DFT results

* LiBa2O6I (Fm-3m): HSE06+BSE binding energy of the lowest direct exciton 1.115 eV, refractive index at 589 nm with excitons 1.954
* Ta3Nb (Fm-3m): rev-vdW-DF2 lowest optical phonon at the zone centre (negative if imaginary) 122.5 cm⁻¹
* CaCrMnP2 (I-4m2): MACE-MPA-0 (machine-learned potential) (remark: doubtful: it relaxed to a cell whose proportions differ from the given one's by over 8%) lowest optical phonon at the zone centre (negative if imaginary) 137.0 cm⁻¹
* MoAs (P63/mmc): HSE06 volume 16 Å³ per atom
* Sr2Cd4AlInSi2 (C2): PBEsol volume 23 Å³ per atom
* h-BN (P63/mmc), -2.4% isotropic strain within the (0001) plane: MN15 computed smallest direct gap 7.744 eV [observed: BN (hexagonal (h-BN), P63/mmc): smallest direct gap = 6.4 eV (film, 300 K, photocurrent spectroscopy)]
* BaSrGa4O8 (P-31m): PBEsol shear modulus (Hill average) 37.77 GPa, Young's modulus (Hill average) 100.5 GPa, elastic constant C11 156.9 GPa, elastic constant C12 97.72 GPa, elastic constant C13 60.30 GPa, elastic constant C33 145.4 GPa
* MnRe3Ga4Si4 (I4mm), +1.5% uniaxial strain along [110]: PBEsol energy relative to the unstrained cell 2.651 meV/atom, uniaxial stress, positive in tension 4.431 GPa
* HfInSe2 (R-3m): LDA (remark: doubtful: it includes the strain energy of another functional's geometry) energy of formation -0.9 eV per atom
* TaMoSi2As2 (P4mm): WC computed band gap 0.0 eV
* Hf3TiN4 (Cmmm): HISS volume 11 Å³ per atom
* Hf3Co2Cu (P4/mmm): r2SCAN computed band gap 0.0 eV
* AlSnO3 (P-31m): MS-B86bl volume 14 Å³ per atom
* HgP2 (Pna21), +0.75% uniaxial strain along [001]: r2SCAN energy relative to the unstrained cell 0.268 meV/atom, uniaxial stress, positive in tension 0.494 GPa
* Ruddlesden–Popper Cs3Cd2Cl7: HSE06 lowest optical phonon at the zone centre (negative if imaginary) 27.57 cm⁻¹
* CsLiCdO2 (C2/m): r²SCAN+rVV10 energy of formation -1.5 eV per atom
* GaAlSb2 (Pmm2): LDA (remark: doubtful) mean electron mass 0.14 electron masses
* CaCdCu4 (F-43m): HSE06 (remark: doubtful: it includes the strain energy of another functional's geometry) energy of formation -0.1 eV per atom
* TiCo4Au (F-43m): EAM (force field) volume 13 Å³ per atom
* SiTe2 (Ibam), P = 6 GPa: LDA (remark: without LO-TO splitting) top optical phonon 390 cm⁻¹
* CrNi5 (Cmmm): PBEsol+SOC density of states within about 0.2 eV of the Fermi level 1.589 states/eV per atom, largest spin moment on one atom 1.644 μB, largest orbital moment on one atom, in size 0.015 μB
* TaCrC (P3m1), +0.75% isotropic strain within the (11-20) plane: PBEsol volume 12 Å³ per atom
* RbAg2AuS2 (C2/m), +1.6% biaxial strain in (010), no Poisson relaxation: optB88-vdW (remark: doubtful: it relaxed to a cell whose proportions differ from the given one's by over 8%) computed smallest direct gap 2.157 eV
* PdNiTe4 (P2/m), [001], [010] shear strain component = +6.75%: rVV10 lowest optical phonon at the zone centre (negative if imaginary) 59.94 cm⁻¹
* Zr4VWN6 (C2/m): SevenNet-0 (machine-learned potential) (remark: not the ground state) elastic Debye temperature 349.5 K
* ZrZn2Si (P4/mmm), lattice parameters set to TiZn2Si values: PBEsol density of states within about 0.2 eV of the Fermi level 0.224 states/eV per atom, mean Fermi velocity 8.805 10⁵ m/s, Drude plasma energy (mean over directions) 6.114 eV, Drude plasma energy (in the basal plane) 6.488 eV, Drude plasma energy (along c) 5.287 eV, resistivity times mean free path, ρλ (mean over directions) 13.30 10⁻¹⁶ Ω m²
* TiGeSi2O8 (Immm), +0.8% isotropic strain within the (001) plane: r2SCAN energy relative to the unstrained cell 2.818 meV/atom, mean in-plane stress, positive in tension 6.289 GPa
* Cd2HgZnSe4 (Cm): PET-OMat-S (machine-learned potential) lowest optical phonon at the zone centre (negative if imaginary) 26.43 cm⁻¹
* Nb3V2Ge (Cmmm): PET-MAD-S 1.6 (machine-learned potential) volume 16 Å³ per atom
* Mo4SnPb3O16 (R3): r2SCAN (remark: doubtful) mean electron mass 3.12 electron masses
* Ca2NiAuIn4 (Amm2): MACE-MPA-0 (machine-learned potential) bulk modulus 49 GPa
* ZrVBr6 (P-31m): HSE06+D3(BJ) mean electron mass 1.02 electron masses